{"formula": "Zn3CdS2Te2", "sg": "Cmm2, orthorhombic", "xc": "GGA-PBEsol", "volume per atom [Å3/atom]": 25}
{"formula": "potassium lanthanum zirconium oxide KLaZr2O6", "sg": "Pmm2, orthorhombic", "xc": "GGA-PBE", "volume per atom [Å3/atom]": 15}
{"formula": "BiSbAs2O8", "sg": "Pm", "case": "+1% uniaxial strain along [001]", "xc": "rVV10", "volume per atom [Å3/atom]": 15}
{"formula": "GeSi5N8", "sg": "Pm, monoclinic", "xc": "r²SCAN", "volume per atom [Å3/atom]": 11}
{"formula": "pyrochlore Zr2La2O7", "case": "-1% uniaxial strain parallel to [111]", "xc": "GGA-PBEsol", "volume per atom [Å3/atom]": 14, "experiment": "unstrained Zr2La2O7 (Fd-3m): volume = 14.35 Å³/atom (diffraction)"}
{"formula": "indium gallium phosphide In3GaP4", "sg": "Cm, monoclinic", "xc": "PET-MAD-S 1.6 (machine-learned potential)", "volume per atom [Å3/atom]": 24}
{"formula": "platinum mercury sulfide Pt2HgS3", "sg": "P-3m1, trigonal", "xc": "r²SCAN", "volume per atom [Å3/atom]": 19}
{"formula": "Si2As2O", "sg": "Cmc21, orthorhombic", "case": "biaxially strained by -2.25% in the (100) plane", "xc": "GGA-PBEsol", "volume per atom [Å3/atom]": 19}
{"formula": "titanium niobium aluminum carbide Ti3Nb3Al2C4", "sg": "P3m1, trigonal", "case": "+2% uniaxial strain parallel to [11-20]", "xc": "GGA-PBEsol", "volume per atom [Å3/atom]": 13}
{"formula": "indium aluminum antimonide InAlSb2", "sg": "P3m1, trigonal", "case": "biaxially strained by -1% in the (0001) plane", "xc": "GGA-PBEsol", "volume per atom [Å3/atom]": 31}
{"formula": "intermetallic RuFe", "sg": "Pm-3m, cubic", "xc": "SevenNet-0 (machine-learned potential)", "volume per atom [Å3/atom]": 13}
{"formula": "CuAu-ordered Ga2PAs", "sg": "P-4m2, tetragonal", "xc": "r²SCAN", "volume per atom [Å3/atom]": 21}
{"formula": "tantalum vanadium oxide Ta3VO10", "sg": "Pm, monoclinic", "xc": "GGA-PBE", "volume per atom [Å3/atom]": 14}
{"formula": "Ni2GeSi", "sg": "P21/m, monoclinic", "case": "biaxially strained by +1.6% in the (100) plane", "xc": "RPBE", "volume per atom [Å3/atom]": 14}
{"formula": "magnesium zinc selenide MgZnSe2", "sg": "R3m, rhombohedral", "xc": "MACE-MPA-0+D3(BJ) (machine-learned potential)", "volume per atom [Å3/atom]": 24}
{"formula": "Hf2TiS6", "sg": "C2/m", "xc": "r2SCAN+D3(BJ)", "volume per atom [Å3/atom]": 21}
{"formula": "ZrSi3C4", "sg": "P3m1", "xc": "GFN1-xTB (tight binding)", "volume per atom [Å3/atom]": 13}
{"formula": "yttrium cadmium sulfide Y2CdS4", "sg": "Fd-3m, cubic", "case": "P = 1.5 GPa", "xc": "SevenNet-l3i5 (machine-learned potential)", "volume per atom [Å3/atom]": 25}
{"formula": "Nb6CN5", "sg": "P2/m, monoclinic", "xc": "GGA-PBEsol", "volume per atom [Å3/atom]": 11}
{"formula": "rock-salt NbC", "sg": "Fm-3m, cubic", "xc": "GGA-PBE", "volume per atom [Å3/atom]": 11, "experiment": "volume = 11.16 Å³/atom (diffraction)"}
{"formula": "hafnium titanium oxide HfTiO4", "sg": "P-4m2, tetragonal", "case": "P = 5 GPa", "xc": "GGA-PBE", "volume per atom [Å3/atom]": 10}
{"formula": "intermetallic AuCuSn2", "sg": "P3m1, trigonal", "case": "+1% uniaxial strain parallel to [0001]", "xc": "LDA", "volume per atom [Å3/atom]": 20}
{"formula": "Ga2TeSe", "sg": "R3m, rhombohedral", "case": "P = 8 GPa", "xc": "PBE+D3(BJ)", "volume per atom [Å3/atom]": 23}
{"formula": "Cu2NF", "sg": "P-4m2, tetragonal", "case": "P = 5 GPa", "xc": "PET-OMat-S (machine-learned potential)", "volume per atom [Å3/atom]": 11}